Crystal, Symmetry, Case, Method, Result, measured
elemental tin (Sn), #63, (001)-plane biaxial strain: -1.5%, PET-MAD-S 1.6 (machine-learned potential), mean atomic volume 37.7 A^3/atom, "unstrained Sn (I41/amd): volume 27.06 Å³/atom (298 K, diffraction)"
arsenic sulfoiodide (AsSI), #2, -, DFT-LDA, electron effective mass m* 0.48 m₀, -